| crystal | symmetry | case | experimental value | theory | remark | result |
|---|---|---|---|---|---|---|
| WCoRu₃ | Cm, monoclinic | +0.5% [001] uniaxial strain | - | DFT-r2SCAN | - | lattice parameter a 8.442 Å; unit-cell edge length b 3.754 Å; lattice parameter c 5.989 Å; density 13.50 g/cm³; mean nearest-neighbour distance 2.600 Å; shortest W–neighbor distance in the first coordination shell 2.593 Å |
| Os₄IrCoSi₂ | P4̄m2, tetragonal | - | - | DFT-PBEsol | - | density 16.98 g/cm³; mean nearest-neighbour distance 2.609 Å; lattice parameter a 3.738 Å; lattice parameter c 7.476 Å; avg. 1NN shell distance (Os site) 2.733 Å |
| Sn₃Si₅C₈ | P3m1, trigonal | external pressure of 0.5 GPa | - | r²SCAN+rVV10 | - | dilatation ΔV/V -0.536 % |
| ZrRh₈ | I4/mmm, tetragonal | - | - | PET-OMat-S (machine-learned potential) | - | volume 14.8 Å^3/atom |
| CuAgC₄N₆ | Amm2, orthorhombic | - | - | r²SCAN+rVV10 | - | lattice parameter a 31.75 Å; unit-cell edge length b 3.363 Å; lattice parameter c 5.815 Å; density 3.247 g/cm³; mean nearest-neighbour distance 1.314 Å |
| CoNi2Pb | P4/mmm | - | - | SevenNet-l3i5 (machine-learned potential) | - | lowest zone-center optical phonon frequency (negative if imaginary) 89.66 cm^-1 |
| BaTiAs₂O₈ | P3̄, trigonal | +3% equibiaxial strain in (0001) | - | DFT-PBEsol | - | energy relative to the unstrained structure 4.432 meV atom⁻¹; average of the two in-plane principal stresses (tension taken as positive) 1.728 GPa |
| Sn6N6TeS2 | P-31m | - | - | mBEEF | - | mean density of states in a window of roughly ±0.4 eV centred on EF 0.213 states/eV per atom |
| MoAg2 | Immm | - | - | DFT-r2SCAN | - | computed VBM–CBM gap 0.00 eV |
| Ni₃Au₂AgBi₂ | Amm2, orthorhombic | - | - | DFT-HSE06 | doubtful: it includes the strain energy of another functional's geometry | E_form 0.19 eV per atom |
| Ba₃CaSn₂O₉ | P3̄m1, trigonal | -1% equibiaxial strain in (101̄0) | - | vdW-DF-C09 | - | mean density of states in a window of roughly ±0.4 eV centred on EF 0.820 states/eV per atom |
| RbInBiH | P3m1, trigonal | - | - | DFT-r2SCAN | - | electron effective mass 0.04 m0 |
| p-chloranil (C₆Cl₄O₂) | - | +1.5% equibiaxial strain in (001) | - | HSE06+D3 | doubtful | electron effective mass 4.86 m0 |
| PtAu₅ | P6̄2m, hexagonal | -1% [11̄00] uniaxial strain | - | DFT-PBEsol | - | volume 16.6 Å^3/atom |
| Mn₂NiIn₃ | P4/mmm, tetragonal | - | - | DFT-PBEsol | - | density 8.855 g/cm³; mean nearest-neighbour distance 2.746 Å; lattice parameter a 3.001 Å; lattice parameter c 10.68 Å; In-site bond length averaged over the 12 nearest neighbours 2.848 Å |
| La3Cu2Ga2 | C2/m | - | - | DFT-PBEsol | - | volume 23.7 Å^3/atom |
| RbY₂TlSe₄ | P6̄m2, hexagonal | -1% equibiaxial strain in (112̄0) | - | DFT-PBEsol | doubtful | electron effective mass 0.64 m0 |
| Nb₂Pd₂GeSi | Pmc2₁, orthorhombic | - | - | PET-OMat-S (machine-learned potential) | - | bulk modulus B 182 GPa |
| PtCu₆Pb | P6̄m2, hexagonal | - | - | DFT-r2SCAN | - | density 11.92 g/cm³; mean nearest-neighbour distance 2.581 Å; lattice parameter a 5.412 Å; lattice parameter c 4.304 Å; Pb-site bond length averaged over the 12 nearest neighbours 2.723 Å |
| orthorhombic beryllium silicon nitride | Pna2₁, orthorhombic | - | - | HSE06@PBE | - | computed VBM–CBM gap 6.56 eV |
| Zr₂Al₃ | Fdd2, orthorhombic | biaxially strained by -3% in the (001) plane, cell otherwise fixed | - | PET-MAD-S 1.6 (machine-learned potential) | - | energy relative to the unstrained structure 28.99 meV atom⁻¹; average of the two in-plane principal stresses (tension taken as positive) -8.972 GPa |
| WO₃ (tungsten(VI) oxide) | P4/nmm, tetragonal | applied [100]–[001] shear of +4.5% | - | vdW-DF3-opt2 | doubtful | directionally averaged hole effective mass (harmonic mean) 1.675 m0 |
| MnAg9Au2 | P4/mmm | - | - | PET-OMat-S (machine-learned potential) | without LO-TO splitting | ω_max(Γ) 165 cm^-1 |
| MoReS₄ | P3̄m1, trigonal | external pressure of 1 GPa | - | DFT (LDA) | - | computed VBM–CBM gap 0.00 eV |
| Hf₅MoC₆ | C2/m, monoclinic | - | - | PET-OMAD-S (machine-learned potential) | - | E_form -0.86 eV per atom |
| YbAsO₄ (ytterbium arsenate) | I4₁/amd, tetragonal | - | volume 12.64 Å³/atom (293 K, diffraction) | DFT-HSE06 | - | volume 12.5 Å^3/atom |
| Pd₃Co₂ | Cmmm, orthorhombic | - | - | BEEF-vdW | - | mean density of states in a window of roughly ±0.2 eV centred on EF 1.039 states/eV per atom; spin polarization near EF -75.52 %; largest local spin magnetic moment μ_spin 1.993 μ_B |
| C₁₃H₉BrN₂O₂Se | P2₁/c, monoclinic | - | - | r²SCAN+D3(BJ) | - | E_form -0.08 eV per atom |
| GdCuSTe | R-3m | -1% uniaxial strain along [0001] | - | DFT-HSE06 | - | computed VBM–CBM gap 1.70 eV |
| CdZn7S5Se3 | P3m1 | - | - | SevenNet-0 (machine-learned potential) | - | Voigt–Reuss–Hill shear modulus 24.56 GPa; Young's modulus E in the Hill approximation 65.20 GPa; elastic modulus C11 97.08 GPa; elastic modulus C12 49.42 GPa; elastic modulus C13 40.57 GPa; elastic modulus C33 111.3 GPa |
| NiGaF₆ | R3̄, rhombohedral | FM spin arrangement | - | DFT-r2SCAN | - | largest local spin magnetic moment μ_spin 2.208 μ_B |
| NaLi₂Y₃S₆ | C2/m, monoclinic | - | - | DFT-r2SCAN | - | volume 21.2 Å^3/atom |